Calculated properties

| crystal | symmetry | system | method | remark | result | experiment |
|---|---|---|---|---|---|---|
| kyanite (Al2SiO5) | P-1 | +3% uniaxial strain along [010] | DFT-PBEsol | - | hole effective mass m_h* harmonically averaged over directions 2.878 m_0; E_strain 7.409 meV/atom; uniaxial stress (tension positive) 8.758 GPa | - |
| TaCo2Al | Fm-3m | -1% biaxial strain in the (110) plane | OFR2 | - | net magnetization 0.50 Bohr magnetons per atom | unstrained TaCo2Al (L2_1, Fm-3m): saturation moment per atom 0.375 μB |
| VFeAs2 | Pmc2_1, #26 | uudd state | TM | - | net magnetization 0.00 Bohr magnetons per atom | - |
| SrBaZrVO6 | F-43m, #216 | - | TPSS | - | net magnetization 0.10 Bohr magnetons per atom | - |
| Ca2Pd2Zn | Immm | +1.8% shear strain between [010] and [100] | rMS-RPBEl | - | density of states within about 0.2 eV of the Fermi energy 0.398 states/eV per atom | - |
| Fr8ZrTiTe8 | Amm2, #38 | - | PET-MAD-S 1.6 (machine-learned potential) | - | G_VRH 4.03 GPa; Hill Young's modulus E_H 10.59 GPa; ν_VRH 0.313; polycrystalline longitudinal sound velocity 1.691 km/s; v_t (polycrystal) 0.882 km/s; Θ_D (elastic) 78.51 K | - |
| Mo2Pt2Se7Te | P3m1, #156 | - | GFN1-xTB (tight binding) | - | computed band gap 0.00 eV | - |
| YIn5AlN7 | R3m | -1% biaxial strain in the (0001) plane | GW (G0W0 from PBEsol) | - | computed minimum direct energy gap 1.258 eV | - |
| Xe (xenon) | Im-3m, #229 | pressure: 4 GPa | HISS | - | computed minimum direct energy gap 8.106 eV | Xe (Fm-3m) at ambient pressure: band gap 9.3 eV (exciton series limit in absorption and reflection) |
| W2VSnS8 | Imm2, #44 | -1.5% biaxial strain parallel to (010) | HSE06+D3(BJ) | - | computed band gap 0.00 eV | - |
| Sr2Ti2Sb2OF2 | I4/mmm, #139 | -1% biaxial strain parallel to (001) | DFT-PBEsol | - | average volume per atom 18.9 Å³ per atom | - |
| Nb4HgC2As | P-6m2 | - | DFT (LDA) | doubtful: it includes the strain energy of another functional's geometry | E_f -0.61 eV/atom | - |